{"formula": "YNi4Cu", "sg": "F-43m", "xc": "SevenNet-0 (machine-learned potential)", "atomic volume [Å³/atom]": 14}
{"formula": "GaIn₃S₂Se₂", "sg": "R3m", "xc": "PET-OMat-S+D3(BJ) (machine-learned potential)", "atomic volume [Å³/atom]": 27}
{"formula": "LaCoO3", "sg": "Imma", "observed": "LaCoO3 (Pm-3m): volume = 11.15 Å³/atom (diffraction)", "xc": "r2SCAN", "atomic volume [Å³/atom]": 11}
{"formula": "Ca₂NiRh₃", "sg": "R3̄m", "case": "-2% uniaxial strain along [1-100]", "xc": "PBEsol", "atomic volume [Å³/atom]": 16}
{"formula": "Ti4Si3GeTe4", "sg": "I-42m", "xc": "OFR2", "remark": "doubtful: it relaxed to a cell whose proportions differ from the given one's by over 8%", "atomic volume [Å³/atom]": 20}
{"formula": "rhombohedral barium metatitanate", "sg": "R3m", "case": "+1% uniaxial strain along [11-20]", "observed": "unstrained BaTiO3 (R3m): volume = 12.84 Å³/atom (diffraction)", "xc": "LDA", "atomic volume [Å³/atom]": 12}
{"formula": "Ir₅Mo", "sg": "Cmmm", "case": "at 12 GPa", "xc": "PBEsol", "atomic volume [Å³/atom]": 14}
{"formula": "lonsdaleite (C)", "sg": "P63/mmc", "observed": "volume = 5.56 Å³/atom (diffraction)", "xc": "PBEsol", "atomic volume [Å³/atom]": 6}
{"formula": "CsTlPdS2", "sg": "Cm", "xc": "HSEsol", "atomic volume [Å³/atom]": 27}
{"formula": "CaO₆Pb₂Pt", "sg": "Cmmm", "xc": "HSE06", "atomic volume [Å³/atom]": 14}
{"formula": "trilead tetraoxide (Pb₃O₄)", "sg": "Pbam", "case": "+3% uniaxial strain along [010]", "observed": "unstrained Pb3O4 (P42/mbc): volume = 18.20 Å³/atom (293 K, diffraction)", "xc": "r2SCAN+rVV10", "atomic volume [Å³/atom]": 17}
{"formula": "Al₅AsN₂P₂", "sg": "Imm2", "xc": "PBEsol", "atomic volume [Å³/atom]": 16}